DFT results

Task: estimate the r2SCAN meta-GGA result for GaAlP2 (space group P3m1, No. 156) (at 8 GPa).
Answer: lattice constant a 3.753 Å, lattice constant c 12.38 Å, density 3.489 g/cm³, mean distance to the nearest neighbour 2.304 Å, shortest distance from Al to its first shell of neighbours 2.303 Å and longest distance from Al to its first shell of neighbours 2.317 Å

Q: What does DFT (PBE) give for TiNbC (space group P3m1, No. 156) (biaxially strained by -0.5% in the (0001) plane)?
A: The lattice constant a is 3.071 Å, the lattice constant c is 4.953 Å, the density is 6.269 g/cm³, the mean distance to the nearest neighbour is 2.148 Å, the shortest distance from C to its first shell of neighbours is 2.131 Å and the longest distance from C to its first shell of neighbours is 2.183 Å.

Task: estimate the DFT (PBE) result for Tb3Al (space group Pm-3m, No. 221) ([111] axis strained uniaxially by +2%).
Answer: lattice constant a 4.764 Å, density 7.740 g/cm³, mean distance to the nearest neighbour 3.343 Å, shortest distance from Al to its first shell of neighbours 3.343 Å, longest distance from Al to its first shell of neighbours 3.394 Å and mean transverse strain -0.227 %

Task: estimate the DFT (PBE) result for SrGaSnH (space group P3m1).
Answer: lattice constant a 4.488 Å, lattice constant c 5.181 Å and density 5.091 g/cm³
When SrGaSnH (P3m1) is measured, a = 4.483, c = 5.191 Å (diffraction).

Q: What does r2SCAN meta-GGA give for TaCrAlC (space group P-3m1, No. 164)?
A: The lattice constant a is 2.979 Å, the lattice constant c is 13.20 Å, the density is 8.903 g/cm³, the mean distance to the nearest neighbour is 2.217 Å, the shortest distance from Ta to its first shell of neighbours is 2.156 Å and the longest distance from Ta to its first shell of neighbours is 2.156 Å.

Task: estimate the DFT (PBE) result for orthorhombic molybdenum hemicarbide.
Answer: lattice constant a 4.747 Å, lattice constant b 6.051 Å, lattice constant c 5.215 Å, density 9.041 g/cm³, mean distance to the nearest neighbour 2.100 Å and shortest distance from Mo to its first shell of neighbours 2.100 Å
As measured, Mo2C (Pbcn) has a = 4.733, b = 6.029, c = 5.205 Å (orthorhombic beta phase, 300 K, Pbcn setting, powder XRD, on the paper's own axes) and a density of 9.18 g/cm³ (β, orthorhombic).

Q: What does DFT (PBEsol) give for Sr4RhSbO8 (space group C2/m, No. 12) ([010] axis strained uniaxially by +0.75%)?
A: The lattice constant a is 13.07 Å, the lattice constant b is 4.032 Å, the lattice constant c is 7.899 Å, the density is 5.890 g/cm³, the mean distance to the nearest neighbour is 2.120 Å and the shortest distance from Sb to its first shell of neighbours is 1.972 Å.

Q: What does PBE+U give for Ba3SmV2O8 (space group Amm2, No. 38)?
A: The lattice constant a is 5.651 Å, the lattice constant b is 5.640 Å and the lattice constant c is 13.11 Å.